Calculated properties

r²SCAN predicts that La2N [P4/mmm] has a density of states N(E) averaged over approximately E_F ± 0.2 eV of 0.783 states/eV per atom, an average Fermi velocity of 4.528 10⁵ m/s, a direction-averaged Drude plasma frequency of 4.840 eV, an in-plane Drude plasma frequency of 5.036 eV, an ω_p ∥ c of 4.424 eV and a directionally averaged resistivity–mean free path product of 11.55 10⁻¹⁶ Ω m².

LDA predicts that NaInS2 [R3m] has a theoretical band gap E_g of 1.64 eV. Measurements on NaInS2 (R-3m) find a band gap of 2.3 eV.

PET-OMat-S+D3(BJ) (machine-learned potential) gives AlGa3N2P2 [Cm] (uniaxial strain ε = +0.75% along [010]) (remark: without LO-TO splitting) a maximum zone-center phonon frequency (no LO-TO splitting) of 565 cm⁻¹.

LDA gives SnTiBa2O6 [Fm-3m] a formation energy per atom of -3.04 eV/atom.

PET-OMat-S (machine-learned potential) predicts that C15 V2Ta (uniaxial strain ε = -3% along [110]) (remark: without LO-TO splitting) has a maximum zone-center phonon frequency (no LO-TO splitting) of 358 cm⁻¹.

HSE06 gives CaVNiAs2 [I-4m2] (remark: doubtful: it includes the strain energy of another functional's geometry) a formation energy per atom of -0.83 eV/atom.

rVV10 predicts that Sn2CuCo [P-3m1] has a density of states N(E) averaged over approximately E_F ± 0.4 eV of 0.650 states/eV per atom.

PBEsol predicts that Mg2ZnO3 [Immm] (+1.6% uniaxial strain along [001]) has an average volume per atom of 9.6 Å³ per atom.

HSE06 gives CsBeBrCl2 [Cc] (remark: doubtful: it includes the strain energy of another functional's geometry) a mixing energy relative to CsBeCl3 and CsBeBr3 in the Cmc21 structure of -0.246 meV per atom.

r²SCAN gives HP3-SiS2 (+1.12% shear, axes [110] and [001]) (remark: without LO-TO splitting) a maximum zone-center phonon frequency (no LO-TO splitting) of 546 cm⁻¹. When unstrained SiS2 (bulk chain structure of edge-sharing tetrahedra, Ibam) is measured, the highest zone-centre phonon is 630 cm⁻¹ (Raman).

HSE06 predicts that K4OBrI [I4mm] has a theoretical band gap E_g of 2.34 eV.

GW (G₀W₀@r2SCAN) gives ZnIn2Se4 [P-42m] (+2% biaxial strain in the (001) plane, other dimensions held) a theoretical minimum direct energy gap of 1.897 eV. Experimentally, unstrained ZnIn2Se4 (alloy, I-42m) has a smallest direct gap of 1.82 eV.

r2SCANh gives CuAcSeO6 [P312] a magnetic moment of 0.22 μ_B/atom.

DD-RSH-CAM predicts that CaSrS2 [R-3m] has a theoretical band gap E_g of 4.03 eV.

rev-vdW-DF2 gives InTi2N MAX phase a formation energy per atom of -1.19 eV/atom.

r²SCAN gives GaPdFeMn [F-43m] a magnetic moment of 1.53 μ_B/atom.